Computed values

| formula | symmetry | system | method | remark | result | experiment |
|---|---|---|---|---|---|---|
| Co4Pd | R-3m | - | PBEsol | - | N(E) within ~0.2 eV of E_F 0.954 states/eV per atom; spin polarisation in the vicinity of the Fermi level -65.51 %; largest atomic spin magnetic moment 1.789 Bohr magnetons | - |
| Ta6PdPt | Pm-3 | uniaxial strain ε = +1.6% along [111] | HSE03 | - | N(E) within ~0.2 eV of E_F 0.834 states/eV per atom | - |
| Cr7Pb | I4/mmm | - | LDA | - | N(E) within ~0.2 eV of E_F 1.058 states/eV per atom; largest atomic spin magnetic moment 0.000 Bohr magnetons | - |
| Ta3MoN2 | P3m1 | +3% isotropic strain within the (0001) plane | r2SCAN+SOC | - | N(E) within ~0.2 eV of E_F 0.500 states/eV per atom; E_strained − E_unstrained 19.95 meV/atom; direction-averaged in-plane stress σ_ip (positive for tension) 8.319 GPa | - |
| EuCo4P3 | P4/mmm | +2% equibiaxial strain in (001), other strain components zero | HSE06 | - | N(E) within ~0.2 eV of E_F 0.283 states/eV per atom; spin polarisation in the vicinity of the Fermi level 13.14 %; largest atomic spin magnetic moment 6.921 Bohr magnetons; E_strained − E_unstrained 13.41 meV/atom; direction-averaged in-plane stress σ_ip (positive for tension) 7.608 GPa | - |
| Ni8Mg | I4/mmm | - | PBEsol+SOC | - | N(E) within ~0.2 eV of E_F 1.578 states/eV per atom; largest atomic spin magnetic moment 0.495 Bohr magnetons; maximum absolute local orbital moment 0.040 Bohr magnetons | - |
| HfV3Pb2C2 | P3m1 | - | optB86b-vdW | - | N(E) within ~0.2 eV of E_F 0.600 states/eV per atom | - |
| Mn3Pt | Pm-3m | moments aligned in the same direction | PBEsol | - | N(E) within ~0.2 eV of E_F 1.255 states/eV per atom; Fermi-surface average of v_F 3.411 10⁵ m/s; spin polarisation in the vicinity of the Fermi level 16.34 %; largest atomic spin magnetic moment 0.486 Bohr magnetons | Mn3Pt (Pm-3m): ordered moment 3 μB (for Mn, give or take 0.3, at 77 K, by neutron diffraction, on a powder) |
| Mo2As2P | Cm | - | HSE06 | - | N(E) within ~0.2 eV of E_F 0.215 states/eV per atom | - |
| Mn3Cu2Ag3 | Immm | with the lattice vectors of Mn3Cu2Zn3 | r2SCAN | - | N(E) within ~0.2 eV of E_F 0.445 states/eV per atom; spin polarisation in the vicinity of the Fermi level -43.69 %; largest atomic spin magnetic moment 3.980 Bohr magnetons | - |
| Ca2Co2O5 | P4/mmm | - | PBEsol+SOC | not the ground state; doubtful | N(E) within ~0.2 eV of E_F 0.879 states/eV per atom; largest atomic spin magnetic moment 1.227 Bohr magnetons | - |
| A15 V3Sn | - | -1% isotropic strain within the (111) plane | HSE06 | - | N(E) within ~0.2 eV of E_F 0.811 states/eV per atom; E_strained − E_unstrained 0.276 meV/atom; direction-averaged in-plane stress σ_ip (positive for tension) -0.776 GPa | - |
| Pb7Sn2 | P-31m | - | rSCAN | doubtful | N(E) within ~0.2 eV of E_F 0.416 states/eV per atom | - |
| InAl3As4 | I4/mmm | - | WC | - | N(E) within ~0.2 eV of E_F 0.479 states/eV per atom | - |
| HgIn7 | Fm-3m | - | LAK | - | N(E) within ~0.2 eV of E_F 0.346 states/eV per atom | - |
| TlAs2 | P6/mmm | - | r2SCAN | - | N(E) within ~0.2 eV of E_F 0.430 states/eV per atom; Fermi-surface average of v_F 10.12 10⁵ m/s | - |